PET-MAD-S 1.6 (machine-learned potential) gives Ge2HfO8Ti in Cmmm a lattice thermal conductivity (κ_xx + κ_yy + κ_zz)/3 at 300 K of 14.33 W m-1 K-1 and a κ_l,avg (300 K, no isotope scattering) of 14.49 W m-1 K-1.

r2SCAN predicts that lithium peroxide in P-62m (pressurized to 6 GPa) has a lattice thermal conductivity (κ_xx + κ_yy + κ_zz)/3 at 300 K of 12.58 W m-1 K-1, a κ_L perpendicular to c at 300 K of 11.46 W m-1 K-1, a lattice contribution to the c-axis thermal conductivity at 300 K of 14.82 W m-1 K-1 and a κ_l,avg (300 K, no isotope scattering) of 12.67 W m-1 K-1.

PET-OMat-S (machine-learned potential) gives CdSiP2 in I-42d (-0.5% biaxial strain in the (001) plane) a lattice thermal conductivity (κ_xx + κ_yy + κ_zz)/3 at 300 K of 12.21 W m-1 K-1, a κ_L perpendicular to c at 300 K of 12.53 W m-1 K-1, a lattice contribution to the c-axis thermal conductivity at 300 K of 11.58 W m-1 K-1 and a κ_l,avg (300 K, no isotope scattering) of 12.57 W m-1 K-1. Measurements on unstrained CdSiP2 (I-42d) find a thermal conductivity of 13.6 W/(m K) (295 K).

PBEsol gives anatase-type ZrO2 in I41/amd (remark: doubtful: two programs disagree under PBEsol) a lattice thermal conductivity (κ_xx + κ_yy + κ_zz)/3 at 300 K of 13.62 W m-1 K-1, a κ_L perpendicular to c at 300 K of 16.50 W m-1 K-1 and a κ_l,avg (300 K, no isotope scattering) of 13.75 W m-1 K-1. Experiment gives ZrO2 (cubic, Fm-3m) a thermal conductivity of 2.09 W/(m K) (ceramic, approximate). Experiment gives ZrO2 (phase not stated) a thermal conductivity of 2.1 W/(m K) (ceramic, 298 K).

PET-OMAD-S (machine-learned potential) predicts that zinc-blende BP in F-43m (-2.4% uniaxial strain along [001]) has a lattice thermal conductivity (κ_xx + κ_yy + κ_zz)/3 at 300 K of 476.6 W m-1 K-1, a κ_L perpendicular to c at 300 K of 489.5 W m-1 K-1, a lattice contribution to the c-axis thermal conductivity at 300 K of 450.9 W m-1 K-1 and a κ_l,avg (300 K, no isotope scattering) of 530.6 W m-1 K-1. Experiment gives unstrained BP (cubic, F-43m) a thermal conductivity of 500 W/(m K) (298 K). Experiment gives unstrained BP (zincblende, F-43m) a thermal conductivity of 4.6 W/(cm K).

PBEsol gives cristobalite-type germanium dioxide in P41212 (remark: doubtful) a lattice thermal conductivity (κ_xx + κ_yy + κ_zz)/3 at 300 K of 5.664 W m-1 K-1, a lattice contribution to the c-axis thermal conductivity at 300 K of 7.696 W m-1 K-1 and a κ_l,avg (300 K, no isotope scattering) of 5.702 W m-1 K-1. Measurements on GeO2 (P42/mnm) find a thermal conductivity of 52.9 W/(m K) (film, 1100 nm, along c, 300 K, time-domain thermoreflectance).

PET-OMAD-S (machine-learned potential) gives Mg2PbS3 in P-3m1 (biaxial ε_∥ = +2%, (0001) plane) a lattice thermal conductivity (κ_xx + κ_yy + κ_zz)/3 at 300 K of 1.901 W m-1 K-1, a κ_L perpendicular to c at 300 K of 2.033 W m-1 K-1, a lattice contribution to the c-axis thermal conductivity at 300 K of 1.636 W m-1 K-1 and a κ_l,avg (300 K, no isotope scattering) of 1.911 W m-1 K-1.

PET-MAD-S 1.6 (machine-learned potential) predicts that AlAs2In3P2 in R3m has a lattice thermal conductivity (κ_xx + κ_yy + κ_zz)/3 at 300 K of 21.40 W m-1 K-1, a κ_L perpendicular to c at 300 K of 25.07 W m-1 K-1, a lattice contribution to the c-axis thermal conductivity at 300 K of 14.06 W m-1 K-1 and a κ_l,avg (300 K, no isotope scattering) of 21.44 W m-1 K-1.

PET-OMat-S (machine-learned potential) predicts that cooperite (platinum(II) sulfide) (-1% [100] uniaxial strain) has a lattice thermal conductivity (κ_xx + κ_yy + κ_zz)/3 at 300 K of 59.14 W m-1 K-1, a κ_L perpendicular to c at 300 K of 58.95 W m-1 K-1, a lattice contribution to the c-axis thermal conductivity at 300 K of 59.51 W m-1 K-1 and a κ_l,avg (300 K, no isotope scattering) of 61.78 W m-1 K-1.

PBEsol predicts that ZrGeO4 in Cmmm (+1.6% biaxial strain in the (010) plane) has a lattice thermal conductivity (κ_xx + κ_yy + κ_zz)/3 at 300 K of 13.28 W m-1 K-1 and a κ_l,avg (300 K, no isotope scattering) of 13.44 W m-1 K-1.

PET-OMat-S (machine-learned potential) gives GaInPSb in R3m (remark: metallic, and in good metals electrons carry most of the heat; the lattice part leaves out scattering by electrons, so may be too high) a lattice thermal conductivity (κ_xx + κ_yy + κ_zz)/3 at 300 K of 3.236 W m-1 K-1, a κ_L perpendicular to c at 300 K of 3.258 W m-1 K-1, a lattice contribution to the c-axis thermal conductivity at 300 K of 3.193 W m-1 K-1 and a κ_l,avg (300 K, no isotope scattering) of 3.250 W m-1 K-1.

PET-OMat-S (machine-learned potential) predicts that Ba2O5RbTa in Immm has a lattice thermal conductivity (κ_xx + κ_yy + κ_zz)/3 at 300 K of 2.405 W m-1 K-1 and a κ_l,avg (300 K, no isotope scattering) of 2.410 W m-1 K-1.

PET-MAD-S 1.6 (machine-learned potential) predicts that Ge3Sn in Cmcm (remark: metallic, and in good metals electrons carry most of the heat; the lattice part leaves out scattering by electrons, so may be too high) has a lattice thermal conductivity (κ_xx + κ_yy + κ_zz)/3 at 300 K of 23.44 W m-1 K-1 and a κ_l,avg (300 K, no isotope scattering) of 25.31 W m-1 K-1.

PET-MAD-S 1.6 (machine-learned potential) predicts that GaB7N8 in P3m1 has a lattice thermal conductivity (κ_xx + κ_yy + κ_zz)/3 at 300 K of 122.5 W m-1 K-1, a κ_L perpendicular to c at 300 K of 115.2 W m-1 K-1, a lattice contribution to the c-axis thermal conductivity at 300 K of 137.0 W m-1 K-1 and a κ_l,avg (300 K, no isotope scattering) of 144.4 W m-1 K-1.

r2SCAN gives MgZnO2 in P4/nmm a lattice thermal conductivity (κ_xx + κ_yy + κ_zz)/3 at 300 K of 15.44 W m-1 K-1, a κ_L perpendicular to c at 300 K of 17.44 W m-1 K-1, a lattice contribution to the c-axis thermal conductivity at 300 K of 11.45 W m-1 K-1 and a κ_l,avg (300 K, no isotope scattering) of 15.73 W m-1 K-1.

PET-OMat-S (machine-learned potential) predicts that CdS6Zn5 in P-4m2 has a lattice thermal conductivity (κ_xx + κ_yy + κ_zz)/3 at 300 K of 13.30 W m-1 K-1, a κ_L perpendicular to c at 300 K of 14.41 W m-1 K-1, a lattice contribution to the c-axis thermal conductivity at 300 K of 11.07 W m-1 K-1 and a κ_l,avg (300 K, no isotope scattering) of 14.10 W m-1 K-1.